Q: What does HSE give for In8CuCoNi2 in P422?
A: The cell volume per atom is 18.8 A^3/atom.

Task: estimate the r2SCAN+SOC result for LaRuIrAsP in C222.
Answer: cell volume per atom 18.8 A^3/atom

Task: estimate the GGA-PBEsol result for Ge2CdBi2 in I4/mmm.
Answer: cell volume per atom 24.8 A^3/atom

Q: What does PET-OMAD-S (machine-learned potential) give for Pd3Sb2Sn3 in R-3m?
A: The cell volume per atom is 21.1 A^3/atom.

Task: estimate the MACE-MPA-0+D3(BJ) (machine-learned potential) result for Zn5Hg2Te7 in I-4m2.
Answer: cell volume per atom 30.4 A^3/atom

Task: estimate the PBEsol+D3 result for Kr in Fm-3m.
Answer: cell volume per atom 43.2 A^3/atom

Task: estimate the HSE result for BaSiSe3 in C2/m.
Answer: cell volume per atom 29.4 A^3/atom

Task: estimate the LDA result for PdCu5V2 in P-4m2.
Answer: cell volume per atom 11.8 A^3/atom

Q: What does Stillinger-Weber (force field) give for Cd4SeTeS2 in Amm2 ((100)-plane biaxial strain: -1.6%)?
A: The cell volume per atom is 27.1 A^3/atom.

Q: What does PET-MAD-S 1.6+D3(BJ) (machine-learned potential) give for SbCl5 in P2_1/c (pressure: 4 GPa)?
A: The cell volume per atom is 22.7 A^3/atom.
In the lab, SbCl5 (P21/c) at ambient pressure shows a volume of 27.27 Å³/atom (diffraction).

Q: What does MACE-MPA-0 (machine-learned potential) give for Sc2Y6O in Fm-3m?
A: The cell volume per atom is 26.8 A^3/atom.

Q: What does GGA-PBEsol give for Cu3TeO3F3 in R3?
A: The cell volume per atom is 12.1 A^3/atom.